Calculated properties

AlO₂H in Cmc2₁ was studied in DFT-r2SCAN, where its ΔHf equals -2.50 eV atom⁻¹. In experiments on it, the formation enthalpy is -995.3 kJ/mol (powder, high-temperature oxide-melt calorimetry). LaGaN2 in I-42d was studied in HSEsol, where its ΔHf equals -0.93 eV atom⁻¹. Within r²SCAN+rVV10, AuTlS₂ in C2/c is found to have a ΔHf of -0.15 eV atom⁻¹. V₂Y₃N₆ in I4/mmm was studied in DFT-r2SCAN, where its ΔHf equals -1.57 eV atom⁻¹. Within DFT-r2SCAN, Fe2TaTe4 in P-42m is found to have a ΔHf of -0.19 eV atom⁻¹. Within HSEsol, CdTl₄F₆ in C2/m is found to have a ΔHf of -1.82 eV atom⁻¹. FeZrSi in Pnma was studied in DFT-r2SCAN, where its ΔHf equals -0.70 eV atom⁻¹. Within DFT-PBE, ZrRb₂F₆ in P3̄m1 is found to have a ΔHf of -3.40 eV atom⁻¹. Within DFT-r2SCAN, (H₃O)Cs₂(HSO₄)(SO₄)·H₂O in P1 is found to have a ΔHf of -1.47 eV atom⁻¹. Within HSEsol, CaTlBr₃ in Cmcm is found to have a ΔHf of -1.71 eV atom⁻¹. Within DFT-r2SCAN, Be₃NiFe₂ in R3̄m is found to have a ΔHf of -0.20 eV atom⁻¹. Be3Al2Si5C8 in R3m was studied in DFT-r2SCAN, where its ΔHf equals -0.23 eV atom⁻¹. Ba₂OTe in P4/nmm was studied in HSEsol, where its ΔHf equals -2.40 eV atom⁻¹. CdSb-type ZnSb was studied in DFT-r2SCAN, where its ΔHf equals -0.07 eV atom⁻¹. When it is measured, the formation enthalpy is -3.5 kcal/mol, or -0.0759 eV/atom (298 K). Within r²SCAN+rVV10, Ag₂Tl₂TeS in Pmn2₁ is found to have a ΔHf of -0.24 eV atom⁻¹. MnLi₂Te₂ in Ibam was studied in r²SCAN+rVV10, where its ΔHf equals -0.89 eV atom⁻¹. Within DFT-r2SCAN, VTlRb₂O₄ in Imm2 is found to have a ΔHf of -2.14 eV atom⁻¹. Be₄RhGe in F4̄3m was studied in DFT-r2SCAN, where its ΔHf equals -0.25 eV atom⁻¹. FeSb₂ in Pnnm (spin polarization neglected) was studied in r²SCAN+rVV10, where its ΔHf equals 0.11 eV atom⁻¹. Experimentally, FeSb2 (Pnnm) has a formation enthalpy of -15.1 kJ/mol (298 K). CuFeBaH₆ in F4̄3m was studied in DFT-r2SCAN, where its ΔHf equals 0.01 eV atom⁻¹. Within DFT-r2SCAN, Os₂NiNb in P4/mmm is found to have a ΔHf of -0.16 eV atom⁻¹. Within DFT-r2SCAN, K₃OCl in Cmcm is found to have a ΔHf of -1.57 eV atom⁻¹. Within r²SCAN+U, LiFeO2 in P63mc is found to have a ΔHf of -1.90 eV atom⁻¹. As measured, LiFeO2 (cubic, Fm-3m) has a formation enthalpy of -769 kJ/mol (298 K). Within DFT-r2SCAN, AlKO₂ in I4̄2d is found to have a ΔHf of -2.81 eV atom⁻¹. Measurements on AlKO2 (Pbca) find a formation enthalpy of -1141 kJ/mol (298 K).